Computed values

formula  symmetry  system  theory  remark  result  experiment
NaLaTi2O6  P4/mmm  -  r2SCANh  -  computed direct gap Eg,dir 3.414 eV  -
hexagonal Ge2Sb2Te5  P-3m1  -  rev-vdW-DF2  -  formation enthalpy -0.11 eV/atom  formation enthalpy = -96.16 kJ/mol (layered tetradymite-like, 298 K, silver-saturated, extrapolated from 455-505 K, EMF of galvanic cells)
tetragonal LaNbO4  -  -  CHGNet 0.3.0 (machine-learned potential)  -  average volume per atom 14.5 Å3/atom  LaNbO4 (C2/c): volume = 13.85 Å³/atom (diffraction)
BaTi2HfO6  R32  -  SevenNet-l3i5 (machine-learned potential)  without LO-TO splitting  ω_max(Γ) 559 cm⁻¹  -
MgHg2CoO4  Cm  -  PBEsol  -  average distance from the Hg site to its 4 nearest neighbors 2.252 Å  -
Nb3WO8  P2/m  -3% uniaxial strain along [010], other dimensions held  PBE  doubtful  strain energy 12.55 meV per atom  -
NbGeO4  Cmmm  -  MACE-MPA-0 (machine-learned potential)  -  average volume per atom 11.1 Å3/atom  -
Zr4Mo2ON  P-3m1  -  PBE  -  formation enthalpy -0.87 eV/atom  -
Zn2ScAl3O8  Cm  -  PBE  -  average volume per atom 10.6 Å3/atom  -
Ba2HfPbO6  P4/mmm  +1.2% uniaxial strain along [001]  PET-OMAD-S+D3(BJ) (machine-learned potential)  -  strain energy 1.570 meV per atom; tension-positive uniaxial stress 2.794 GPa  -
Co20Al3C6  Fm-3m  -  PBE  -  computed Eg sampled on the k-grid (possibly larger than the full-zone gap, set to 0 when less than 0.1 eV) 0.00 eV  -
V6Ni16As7  Fm-3m  -  PBE  -  maximum atom-resolved spin moment 1.290 Bohr magnetons  -
Rb2MnV2O8  P4bm  -  PBE+U  -  formation enthalpy -2.21 eV/atom  -
HfTa2W2Cr  C2/m  on the lattice of TiTa2W2Cr  r²SCAN  -  density of states within about 0.2 eV of the Fermi energy 0.404 states/eV per atom  -
AgAsO2  C2/m  -  PBEsol  -  formation enthalpy -0.73 eV/atom  -
BaPbTi2O6  Pmm2  -1% uniaxial strain along [001]  SevenNet-0 (machine-learned potential)  doubtful: it relaxed to a cell whose proportions differ from the given one's by over 8%  strain energy 0.034 meV per atom; tension-positive uniaxial stress -0.089 GPa  -
Pb2TiSnO6  P4mm  +1% biaxial strain in the (001) plane  PBEsol  -  a-axis length 4.029 Å; cell length c 8.059 Å; ρ 8.594 g/cm^3; mean nearest-neighbour (NN) spacing 2.087 Å; shortest O nearest-neighbour distance 1.828 Å; longest O–X distance (X = first-shell neighbor) 2.052 Å  -
ordered Hf0.5Zr0.5S2  P-3m1  -4.5% uniaxial strain along [1-100]  HSE06@PBE  -  computed direct gap Eg,dir 2.307 eV  -
Co4NiGe  P-6m2  -  LAK  -  density of states within about 0.2 eV of the Fermi energy 0.888 states/eV per atom; spin polarization near the Fermi level -60.85 %; maximum atom-resolved spin moment 1.982 Bohr magnetons  -
RuAl2Co  Fm-3m  -  AM05  -  computed band-gap energy 0.00 eV  -
In3PAs2  P3m1  -  r²SCAN  -  average volume per atom 27.5 Å3/atom  -
Al4P2AsSb  P-42m  -  GFN1-xTB (tight binding)  -  lowest zone-centre optic mode frequency (negative when imaginary) 51.23 cm⁻¹  -
MgZnO2  Pmn21  +3% uniaxial strain along [001], other dimensions held  MACE-MPA-0 (machine-learned potential)  -  strain energy 6.164 meV per atom; tension-positive uniaxial stress 5.349 GPa  -
NiZnIn2  P-3m1  -  PET-OMat-S (machine-learned potential)  -  incompressibility 62 GPa  -